Calculated properties

Within BLYP, Cs2PtAuF6 (Fm-3m, cubic) is found to have a density of states within about 0.2 eV of the Fermi level of 0.183 states/eV per atom.
InGaCuO4 (R3m) was studied in PBE+D3(BJ), where its density of states within about 0.2 eV of the Fermi level equals 0.298 states/eV per atom, its spin polarisation near the Fermi level equals -88.40 % and its largest spin moment on one atom equals 0.617 μB.
YGa2 (P6/mmm, hexagonal) (uniaxial [0001] strain of -3%) was studied in r2SCAN meta-GGA, where its density of states within about 0.2 eV of the Fermi level equals 0.379 states/eV per atom and its mean Fermi velocity equals 6.739 10⁵ m/s.
TiMoN2 (P-3m1, trigonal) (using the ZrMoN2 cell parameters) was studied in PBEsol+SOC (remark: doubtful), where its density of states within about 0.2 eV of the Fermi level equals 0.314 states/eV per atom.
HfTiBN (R3m) (-1% biaxial strain in the (0001) plane) was studied in DFT (PBE), where its density of states within about 0.2 eV of the Fermi level equals 0.222 states/eV per atom, its mean Fermi velocity equals 4.275 10⁵ m/s, its energy relative to the unstrained cell equals 3.280 meV/atom and its mean in-plane stress, positive in tension equals -4.419 GPa.
An ultrathin sheet of ZrSeTe was studied in DFT (PBEsol), where its density of states within about 0.2 eV of the Fermi level equals 0.307 states/eV per atom.
Within DFT (PBE), In3PSb2 (P3m1, trigonal) is found to have a density of states within about 0.2 eV of the Fermi level of 0.060 states/eV per atom.
PdNi3Si4 (Pm) (+2.4% uniaxial strain along [001]) was studied in WC, where its density of states within about 0.2 eV of the Fermi level equals 0.288 states/eV per atom.
NbWS2Te2 (P3m1, trigonal) (uniaxial [11-20] strain of -1.5%) was studied in PBE+D3(BJ), where its density of states within about 0.2 eV of the Fermi level equals 0.664 states/eV per atom, its energy relative to the unstrained cell equals 2.463 meV/atom and its uniaxial stress, positive in tension equals -2.289 GPa.
Co2P (Fm-3m) was studied in DFT-LDA, where its density of states within about 0.2 eV of the Fermi level equals 0.548 states/eV per atom, its mean Fermi velocity equals 4.804 10⁵ m/s, its shear modulus (Hill average) equals 119.2 GPa, its Young's modulus (Hill average) equals 311.0 GPa, its elastic constant C11 equals 493.7 GPa and its elastic constant C12 equals 152.1 GPa.
Within DFT (PBE), Ta (Im-3m) (at 8 GPa) is found to have a density of states within about 0.2 eV of the Fermi level of 1.294 states/eV per atom and a mean Fermi velocity of 6.153 10⁵ m/s.
HfMoN2 (P-3m1) (+1.6% biaxial strain in the (10-10) plane, other dimensions held) was studied in DFT (PBE) (remark: doubtful: the k-mesh, or the interpolation on it, may be too coarse), where its density of states within about 0.2 eV of the Fermi level equals 0.288 states/eV per atom and its mean Fermi velocity equals 3.317 10⁵ m/s.
Within r2SCAN meta-GGA, Li5TiNAs2 (P4/mmm, tetragonal) (remark: doubtful: the k-mesh, or the interpolation on it, may be too coarse) is found to have a density of states within about 0.2 eV of the Fermi level of 0.100 states/eV per atom.
Within DFT (PBEsol), Si3CSn2 (P3m1) (+3% biaxial strain in the (0001) plane) is found to have a density of states within about 0.2 eV of the Fermi level of 0.119 states/eV per atom, an energy relative to the unstrained cell of 17.97 meV/atom and a mean in-plane stress, positive in tension of 4.635 GPa.
MgCu2-type CaAl2 was studied in WC, where its density of states within about 0.2 eV of the Fermi level equals 0.454 states/eV per atom.
Within DFT (PBE), ScAl2As3 (P-6m2, hexagonal) (using the ScAl2P3 cell parameters) is found to have a density of states within about 0.2 eV of the Fermi level of 0.223 states/eV per atom.
Within DFT (PBEsol), Ti2TaMoSi4 (Pmm2, orthorhombic) (-1.5% isotropic strain within the (001) plane) is found to have a density of states within about 0.2 eV of the Fermi level of 0.453 states/eV per atom, an energy relative to the unstrained cell of 5.748 meV/atom and a mean in-plane stress, positive in tension of -4.057 GPa.
Within DFT (PBE), ScNbSn4 (F222, orthorhombic) (+1% isotropic strain within the (010) plane) is found to have a density of states within about 0.2 eV of the Fermi level of 0.461 states/eV per atom, an energy relative to the unstrained cell of 3.098 meV/atom and a mean in-plane stress, positive in tension of 2.215 GPa.
TmSb (Fm-3m, cubic) was studied in DFT (PBE), where its density of states within about 0.2 eV of the Fermi level equals 6.185 states/eV per atom, its mean Fermi velocity equals 0.676 10⁵ m/s, its spin polarisation near the Fermi level equals -90.72 % and its largest spin moment on one atom equals 1.441 μB.
Se (C2/m) (at 4.5 GPa) was studied in DFT-LDA (remark: doubtful), where its density of states within about 0.2 eV of the Fermi level equals 0.196 states/eV per atom.
Ru3PtPdNi (Pmm2, orthorhombic) (+2% equibiaxial strain in (001), other strain components zero) was studied in DFT (PBE), where its density of states within about 0.2 eV of the Fermi level equals 1.603 states/eV per atom, its energy relative to the unstrained cell equals 18.04 meV/atom and its mean in-plane stress, positive in tension equals 10.05 GPa.
Within r2SCAN meta-GGA, CoCuGe2 (Pmn21, orthorhombic) (+1% equibiaxial strain in (100), other strain components zero) is found to have a density of states within about 0.2 eV of the Fermi level of 0.379 states/eV per atom.
Within PW91, an ultrathin sheet of LiGaTe2 (remark: doubtful) is found to have a density of states within about 0.2 eV of the Fermi level of 0.296 states/eV per atom.
YLaCo2Si2 (P4mm) was studied in DFT (PBEsol), where its density of states within about 0.2 eV of the Fermi level equals 0.785 states/eV per atom.
Measurements on LaCrGe3 (P63/mmc) find an ordered moment of 1.22 μB (hexagonal BaNiO3-type, for Cr, neutron diffraction). Within DFT (PBEsol), LaCrGe3 (P63/mmc, hexagonal) is found to have a density of states within about 0.2 eV of the Fermi level of 0.395 states/eV per atom, a spin polarisation near the Fermi level of -31.14 % and a largest spin moment on one atom of 1.853 μB.
Ti2SiGe (C2/m, monoclinic) was studied in RPBE, where its density of states within about 0.2 eV of the Fermi level equals 0.568 states/eV per atom, its shear modulus (Hill average) equals 49.53 GPa and its Young's modulus (Hill average) equals 129.8 GPa.
Au2NiSn (F-43m, cubic) was studied in DFT-LDA, where its density of states within about 0.2 eV of the Fermi level equals 0.507 states/eV per atom and its mean Fermi velocity equals 6.857 10⁵ m/s.
LiPt2Sn (Fm-3m, cubic) was studied in optB88-vdW, where its density of states within about 0.2 eV of the Fermi level equals 0.454 states/eV per atom and its mean Fermi velocity equals 7.740 10⁵ m/s.
Within r2SCAN meta-GGA, Bi2TiAlO6 (P4/mmm, tetragonal) (at 6 gigapascals) is found to have a density of states within about 0.2 eV of the Fermi level of 0.283 states/eV per atom.
Within DFT-LDA, Ta2C (P-31m) is found to have a density of states within about 0.2 eV of the Fermi level of 0.375 states/eV per atom.
Pt2Pd2GeSi3 (Pm) (-2.25% uniaxial strain along [010]) was studied in DFT-LDA, where its density of states within about 0.2 eV of the Fermi level equals 0.287 states/eV per atom.
Within LDA (VWN), ZrNbCN (P4/mmm, tetragonal) (+1% equibiaxial strain in (001), other strain components zero) is found to have a density of states within about 0.2 eV of the Fermi level of 0.369 states/eV per atom and a mean Fermi velocity of 7.703 10⁵ m/s.